Formula; Space group; Case; Functional; Remark; Result; measured
B2AsSb; #160; -; PBEsol; without LO-TO splitting; top zone-centre optical mode 674 1/cm; -
La2AsS; #123; -; PBEsol; -; bulk modulus B_0 80 GPa; -
1T-HfTe2; P-3m1; at 1 GPa; r2SCAN+D3(BJ); -; lowest optical phonon frequency at Γ (imaginary shown as negative) 99.43 1/cm; -
SrHN; #107; -; PBEsol+D3(BJ); -; conduction-band effective mass 0.29 m_e; -
Ga3TeSe2; Cm; -; r2SCAN+D4; -; calculated E_g^dir 1.201 eV; -
GaK4I5; #79; -; r2SCAN; without LO-TO splitting; top zone-centre optical mode 116 1/cm; -
CsScGeBr6; P312; -; PBEsol; -; "lowest optical phonon frequency at Γ (imaginary shown as negative) 22.04 1/cm; mean electronic dielectric constant ε_∞ 3.680; static refractive index n(0) averaged over directions 1.918; birefringence (n_e − n_o) -0.307"; -
MgRhNi2C; P4/mmm; -; OFR2; -; density of states within about 0.2 eV of the Fermi energy 0.670 states/eV per atom; -
Sc2GeSe; R-3m; -; RPA@r2SCAN; doubtful: it includes the strain energy of another functional's geometry; heat of formation -1.34 eV/atom; -
In5GaAs2Sb4; Cm; -; PBEsol; -; atomic volume 31.3 A^3/atom; -
CsHS3; P21; -; BEEF-vdW; -; heat of formation -0.55 eV/atom; -
Al7P2As4Sb; #160; -; HSE06; -; heat of formation -0.58 eV/atom; -
AgAuCl6; #148; under biaxial strain of -1.5% in the (0001) plane, other dimensions fixed; HSE06; -; calculated E_g^dir 1.576 eV; -
Al3Ru3W2; #187; -; PET-OMat-S (machine-learned potential); -; "C44 38.81 GPa; ν_VRH 0.372; longitudinal wave speed c_L in a polycrystal 5.326 km s⁻¹; transverse wave speed c_T in a polycrystalline solid 2.403 km s⁻¹; Debye temperature derived from elastic moduli 329.5 K"; -
Ruddlesden–Popper Cd2Cs3Cl7; -; -; r2SCAN+rVV10; -; calculated energy gap 3.16 eV; Cd2Cs3Cl7 (Ruddlesden-Popper n=2, I4/mmm): optical gap 4.7 eV (nanostructure, diffuse reflectance UV-vis)
In2AlGa2Sb5; #160; -; PBEsol; without LO-TO splitting; top zone-centre optical mode 311 1/cm; -
Sn2Rh; #225; -; PBEsol; without LO-TO splitting; top zone-centre optical mode 163 1/cm; -
Cd2BaGe2; #139; -; r2SCAN; -; heat of formation -0.41 eV/atom; -
AlGa2N2Sb; #156; -; PBEsol; doubtful: the cell is unstable against strain in DFT; "C11 197.9 GPa; C12 94.38 GPa; C13 16.79 GPa; C33 53.84 GPa; C44 -29.56 GPa"; -
CaSr2O3; #164; -; WC; -; conduction-band effective mass 0.53 m_e; -
NiAs-type BaO; -; -1.2% [1-100] uniaxial strain; PBEsol+D3(BJ)+SOC; -; lowest optical phonon frequency at Γ (imaginary shown as negative) 87.11 1/cm; -
AlAgSTe; #24; -; PBEsol; -; heat of formation -0.49 eV/atom; -
CaBa2Se3; #164; in the unit cell of Ba2CaTe3; HSE06; -; calculated energy gap 3.05 eV; -
MgLiCsO2; #12; -; vdW-DF-cx; -; conduction-band effective mass 0.38 m_e; -
CdPt2Fe; #123; -; PBEsol; -; "C12 103.0 GPa; C13 161.4 GPa; C33 264.0 GPa; C44 83.47 GPa; highest spin moment of any atom 3.028 Bohr magnetons; ν_VRH 0.332"; -
MgSnSe2; #186; -; r2SCAN; -; calculated E_g^dir 1.828 eV; -
TiMgO3; #12; -; GW (G0W0@r2SCAN); -; calculated energy gap 6.17 eV; TiMgO3 (geikielite, R-3): band gap 3.7 eV
ZnIr2Ba2; #166; -; PBEsol; -; lowest optical phonon frequency at Γ (imaginary shown as negative) 20.80 1/cm; -
Ti6SiAs; Pm-3; -; PET-MAD-S 1.6 (machine-learned potential); -; lowest optical phonon frequency at Γ (imaginary shown as negative) 146.4 1/cm; -
ZrV3Ru4; P4/mmm; -; MACE-MPA-0 (machine-learned potential); -; "Hill shear modulus 48.26 GPa; VRH-averaged elastic modulus E 132.0 GPa; C11 290.5 GPa; C12 156.5 GPa; C13 148.7 GPa; C33 150.5 GPa"; -
PdAg3Zn4; P4/mmm; -; r2SCAN+D3(BJ)-ATM+SOC; -; density of states within about 0.2 eV of the Fermi energy 0.245 states/eV per atom; -
PbB2ZrS3O3; P1; -; r2SCAN; -; calculated energy gap 2.68 eV; -